Calculated properties

Nb₅Cr₇O₂₄ (Cmm2) was studied in DFT-r2SCAN, where its mean atomic volume equals 10.6 Å³ per atom. EuAg₃MgIr₃S₈O₃₂ (C2/m) was studied in HSEsol, where its mean atomic volume equals 12.5 Å³ per atom. Within DFT-HSE06, Ta₂KRbTe₂O₁₂ (Imm2) is found to have a mean atomic volume of 15.0 Å³ per atom. Within DFT-r2SCAN, the Zn₁₂As₇Te₂ (110) surface (C2/m) is found to have a workfunction of 5.01 eV. Within DFT-r2SCAN, MnN (P6₃/mmc) is found to have a maximum on-site magnetic moment of 3.24 Bohr magnetons, a magnetization of 0.00 T, a magnitude of the spin polarisation of the Fermi-level density of states of 0.00 % and an energy advantage of parallel spin alignment over the best alternative arrangement of -121 meV per magnetic atom. Experimentally, MnN (theta-MnN, tetragonally distorted NaCl type, I4/mmm) has an ordered moment of 3.3 μB (for Mn, 300 K, neutron powder diffraction). Within RPBE, the Ga₃CuNi₂Y₆Lu₆Ge₆ (101) surface (Pm) is found to have a DFT-RPBE adsorption energy E_ads of N of -2.25 eV. FeCuS₂ (Pmc2₁) was studied in DFT-r2SCAN, where its bulk modulus K equals 83 GPa. As measured, FeCuS2 (chalcopyrite, tetragonal, I-42d) has a bulk modulus of 69.9 GPa (powder, high-pressure X-ray diffraction). The (101) surface of LiPr2TaO6 (P21/c) was studied in DFT-r2SCAN, where its surface energy equals 1.06 J m-2. MnP-type PdSi (Pnma) was studied in r2SCAN with the RPA's correction, where its RPA-corrected mean E_vac for a set of vacancies equals 1.00 eV. Zn₂RuH₆ (Fm3̄m) was studied in DFT-r2SCAN, where its computed band gap equals 2.51 eV. Al₃IrTa₂ (Cmcm) was studied in DFT-r2SCAN, where its mean formation energy of a set of vacancies equals 2.14 eV. Within DFT-r2SCAN, Ga₂CuSr₂P₃ (P6̄m2) is found to have a computed minimum direct band gap of 0.43 eV. Al₂CS (Pna2₁) was studied in G0W0 with the Bethe-Salpeter equation (from r2SCAN), where its computed optical gap E_opt from G_0W_0 plus the Bethe-Salpeter equation equals 3.93 eV, its energy of the lowest-lying direct excitonic state at the G₀W₀+BSE level equals 3.93 eV and its computed excitonic binding energy entering the optical bandgap equals 0.20 eV. Within DFT-r2SCAN, KPd4Se2F4 (P-42m) is found to have a shear modulus μ of 11 GPa and a Young modulus of 30 GPa. Ni₇Si₂ (P3̄1m) was studied in DFT-r2SCAN, where its bulk modulus K equals 237 GPa. Within DFT-r2SCAN, the (110) surface of NiCoN (P4/mmm) is found to have a surface energy of 1.10 J m-2. Within derived from HSE06, and from the study of self-trapping (r2SCAN, with the carrier's self-interaction removed), with any spin-orbit correction, Rb8K8Na7InAl8F48 (Fm-3m) is found to have a computed band gap (including any spin-orbit correction) minus the self-trapped hole level depth of 2.05 eV. Au₁₇Zr₃₆C₁₈P (P6̄m2) was studied in DFT-PBEsol, where its bulk modulus K equals 161 GPa. TiAlGaO₅ (Pnma) was studied in DFT-r2SCAN, where its formation energy equals -2.87 eV atom⁻¹. Within DFT-r2SCAN, Al₂Tl₂Hf₈N₅ (P3̄m1) is found to have a magnetic moment per atom of 0.00 μ_B/atom. Ta₁₆Ca₇TeO₄₈ (Cm) was studied in DFT-r2SCAN, where its magnetic moment per atom equals 0.00 μ_B/atom. Within r2SCAN+rVV10, a neutral missing Zn atom in Zn₂Bi₂Sb₄Te₄Se₃S₄ (P3̄m1) (μ_Zn at the Zn-rich limit) is found to have a defect formation energy of 3.07 eV. Zr₂HfO₆ (P4₂/mnm) was studied in DFT-HSE06, where its formation energy equals -3.57 eV atom⁻¹. Within r2SCAN+rVV10, In₂SiO₅ (C2/c) is found to have a magnetic moment per atom of 0.00 μ_B/atom.